Volume, by material and method

### edgarite (FeNb3S6) (P6322)
| source | value | notes |
|---|---|---|
| measured | 17.53 Å³/atom | diffraction |
| PBE | 16.75 Å³/atom | calculated |

### MnIr (P4/mmm)
| source | value | notes |
|---|---|---|
| measured | 13.53 Å³/atom | diffraction |
| SCAN | 12.91 Å³/atom | calculated |
| PBEsol | 12.67 Å³/atom | calculated |
| LDA | 12.24 Å³/atom | calculated |
| MACE-MPA-0 (machine-learned potential) | 13.65 Å³/atom | calculated |
| SevenNet-l3i5 (machine-learned potential) | 12.98 Å³/atom | calculated |
| HSE06 | 14.47 Å³/atom | calculated |
| rVV10 | 13.44 Å³/atom | calculated |
| r2SCAN | 13.68 Å³/atom | calculated |

### 3R-Nb2CS2
| source | value | notes |
|---|---|---|
| measured | 15.76 Å³/atom | diffraction |
| optB86b-vdW | 15.86 Å³/atom | calculated |
| PBE+D3(BJ) | 15.24 Å³/atom | calculated |
| vdW-DF3-opt2 | 15.64 Å³/atom | calculated |
| r²SCAN+rVV10 | 15.99 Å³/atom | calculated |
| r²SCAN+D3(BJ) | 15.78 Å³/atom | calculated |
| r²SCAN+D3 | 15.72 Å³/atom | calculated |
| r2SCAN | 16.48 Å³/atom | calculated |
| r²SCAN+D4 | 16.11 Å³/atom | calculated |

### stannite Cu2ZnGeSe4 (I-42m)
| source | value | notes |
|---|---|---|
| measured | 21.73 Å³/atom | diffraction |
| r2SCAN | 21.77 Å³/atom | calculated |
| r²SCAN+rVV10 | 21.46 Å³/atom | calculated |
| BLYP | 24.15 Å³/atom | calculated |
| PBEsol | 21.46 Å³/atom | calculated |
| PBE0-1/3 | 21.96 Å³/atom | calculated |
| vdW-DF3-opt2 | 22.08 Å³/atom | calculated |
| RPBE | 23.47 Å³/atom | calculated |
| HSE06 | 22.11 Å³/atom | calculated |

### triclinic double perovskite Sr2MgMoO6
| source | value | notes |
|---|---|---|
| measured | 12.27 Å³/atom | diffraction |
| measured | 12.29 Å³/atom | diffraction |
| HSE06 | 12.27 Å³/atom | calculated |
| PET-OMAD-S (machine-learned potential) | 12.19 Å³/atom | calculated |
| AM05 | 12.27 Å³/atom | calculated |
| PET-OMat-S (machine-learned potential) | 12.68 Å³/atom | calculated |
| PBEsol | 12.16 Å³/atom | calculated |
| r2SCAN | 12.3 Å³/atom | calculated |

### Ba3Fe3Se7 (P63mc)
| source | value | notes |
|---|---|---|
| measured | 28.92 Å³/atom | diffraction |
| r²SCAN+rVV10 | 28.82 Å³/atom | calculated |

### C14H8I2 (C2/c)
| source | value | notes |
|---|---|---|
| measured | 12.26 Å³/atom | 223 K, diffraction |
| r²SCAN+rVV10 | 11.91 Å³/atom | calculated |

### NaAg3O2 (Ibam)
| source | value | notes |
|---|---|---|
| measured | 16.00 Å³/atom | diffraction |
| r2SCAN | 15.85 Å³/atom | calculated |
| PBE | 16.58 Å³/atom | calculated |
| HSE06 | 16.29 Å³/atom | calculated |
| the RPA on the volume (on PBEsol's orbitals) | 16.01 Å³/atom | calculated |
| r²SCAN+rVV10 | 15.53 Å³/atom | calculated |

### C6H2Br2Cl3NO (P21/c)
| source | value | notes |
|---|---|---|
| measured | 17.71 Å³/atom | 150 K, diffraction |
| r²SCAN+rVV10 | 16.94 Å³/atom | calculated |

### Ga4SnS7 (Pc)
| source | value | notes |
|---|---|---|
| measured | 22.91 Å³/atom | 293 K, diffraction |
| PBEsol | 22.76 Å³/atom | calculated |
| rVV10 | 23.8 Å³/atom | calculated |
| LDA | 21.81 Å³/atom | calculated |
| PBE | 24.4 Å³/atom | calculated |
| PBE0 | 23.75 Å³/atom | calculated |
| HSE06 | 23.82 Å³/atom | calculated |
| r2SCAN | 23.48 Å³/atom | calculated |
| MACE-MPA-0+D3(BJ) (machine-learned potential) | 23.28 Å³/atom | calculated |

### Sr3CdPtO6 (R-3c)
| source | value | notes |
|---|---|---|
| measured | 14.14 Å³/atom | 293 K, diffraction |
| r2SCAN | 14.23 Å³/atom | calculated |
| PET-OMat-S (machine-learned potential) | 14.72 Å³/atom | calculated |
| PBEsol | 13.98 Å³/atom | calculated |
| MACE-MPA-0 (machine-learned potential) | 14.8 Å³/atom | calculated |
| PBE | 14.71 Å³/atom | calculated |

### orthorhombic LiGaS2
| source | value | notes |
|---|---|---|
| measured | 20.01 Å³/atom | diffraction |
| measured | 19.90 Å³/atom | diffraction |
| PBEsol | 20.17 Å³/atom | calculated |
| PET-OMAD-S+D3(BJ) (machine-learned potential) | 18.97 Å³/atom | calculated |
| rVV10 | 20.37 Å³/atom | calculated |
| HSE06 | 20.15 Å³/atom | calculated |
| r2SCAN | 20.06 Å³/atom | calculated |
| PBE0 | 20.12 Å³/atom | calculated |
| MS2 | 19.93 Å³/atom | calculated |
| LDA | 19.02 Å³/atom | calculated |

### AuTeBr8 (P-1)
| source | value | notes |
|---|---|---|
| measured | 33.77 Å³/atom | diffraction |
| r²SCAN+rVV10 | 32.52 Å³/atom | calculated |
| r²SCAN+D4 | 33.56 Å³/atom | calculated |

### LiMg2Ga (Fm-3m)
| source | value | notes |
|---|---|---|
| measured | 17.72 Å³/atom | diffraction |
| LDA | 17.39 Å³/atom | calculated |
| vdW-DF-C09 | 18.4 Å³/atom | calculated |
| PBE | 18.61 Å³/atom | calculated |
| r2SCAN | 18.1 Å³/atom | calculated |
| PBE+D3 | 18.18 Å³/atom | calculated |
| LAK | 18.34 Å³/atom | calculated |
| PET-MAD-S 1.6 (machine-learned potential) | 18.02 Å³/atom | calculated |
| PET-OMAD-S (machine-learned potential) | 18.02 Å³/atom | calculated |

### CH3N3O2S (P-1)
| source | value | notes |
|---|---|---|
| measured | 11.45 Å³/atom | 120 K, diffraction |
| HSE06+D3(BJ) | 11.44 Å³/atom | calculated |
| HSE06+D3 | 11.41 Å³/atom | calculated |
| rVV10 | 11.17 Å³/atom | calculated |
| PET-MAD-S 1.6+D3(BJ) (machine-learned potential) | 11.18 Å³/atom | calculated |
| r²SCAN+D3(BJ) | 11.11 Å³/atom | calculated |
| r²SCAN+D3(BJ)-ATM | 11.22 Å³/atom | calculated |
| r²SCAN+D4 | 11.2 Å³/atom | calculated |
| r²SCAN+rVV10 | 10.94 Å³/atom | calculated |

### C12H20Cl8N2Ni3O2 (P-1)
| source | value | notes |
|---|---|---|
| measured | 12.25 Å³/atom | diffraction |
| r²SCAN+rVV10 | 11.64 Å³/atom | calculated |